First-principles data

compound; symmetry; case; functional; remark; result; experiment
CrMnIrNi; Pmmm; -; GGA-PBEsol; "not the ground state; doubtful"; lowest optical phonon at the zone centre (negative if imaginary) -37.09 cm⁻¹; -
CH7P7O4; Pc; (100) plane strained biaxially by +2%; vdW-DF3-opt1; -; computed smallest direct gap 1.256 eV; -
VNi2Si2; I4/mmm; -; WC; -; formation energy -0.44 eV per atom; -
ScIn3C3; P63/mmc; -; r2SCAN+rVV10; -; hole mass (harmonic mean over directions) 0.204 m_e; -
HgCd3S3Te; R3m; -; SOGGA; -; volume 26.8 Å³ per atom; -
NbMo2S3Se3; P3m1; uniaxial [1-100] strain of +0.5%; HSE06+D3(BJ); -; computed band gap 0.00 eV; -
SnSi2O6; C222; (001) plane strained biaxially by -2.4%; rev-vdW-DF2; -; electron effective mass 0.59 electron masses; -
HfScIr2; P42/mmc; uniaxial [100] strain of +3.6%; HSE; -; volume 17.1 Å³ per atom; -
VMo3B4; Pm; -; HSE; -; density of states within about 0.4 eV of the Fermi level 0.384 states/eV per atom; -
Ta4Al23; P63/mmc; constrained to the V4Al23 lattice; r²SCAN; -; "mean distance to the nearest neighbour 2.645 Å; mean distance from the Ta site to its 12 nearest neighbours 2.701 Å"; -
nickel phosphorus trisulfide; C2/m; uniaxial [100] strain of +2%; r2SCAN+rVV10; -; computed band gap 1.36 eV; NiPS3 (C2/m): optical gap = 1.8 eV (roughly, the onset of absorption above weak d–d peaks, between 10 and 400 K, by spectroscopic ellipsometry, on a single crystal)
Mg4SiGe3P2As6; P1; uniaxial [001] strain of +1.5%; GLLB-SC; -; electron effective mass 0.64 electron masses; -
Y4Hf2As5P; Cm; uniaxial [010] strain of +2.4%; MACE-MPA-0 (machine-learned potential); -; "energy relative to the unstrained cell 5.067 meV/atom; uniaxial stress, positive in tension 3.000 GPa"; -
orthorhombic-I HfO2; Pbca; +1% uniaxial strain along [100]; PET-OMAD-S (machine-learned potential); -; "energy relative to the unstrained cell 1.085 meV/atom; uniaxial stress, positive in tension 3.230 GPa"; -
Mg2LaNbO6; C2/m; -; HSE; -; mean distance from the Mg site to its 5 nearest neighbours 2.026 Å; -
B2 NiTi; -; pressure: 8 GPa; WC; -; computed band gap 0.00 eV; NiTi (austenite, Pm-3m) at ambient pressure: band gap = 0 eV (metallic, no gap)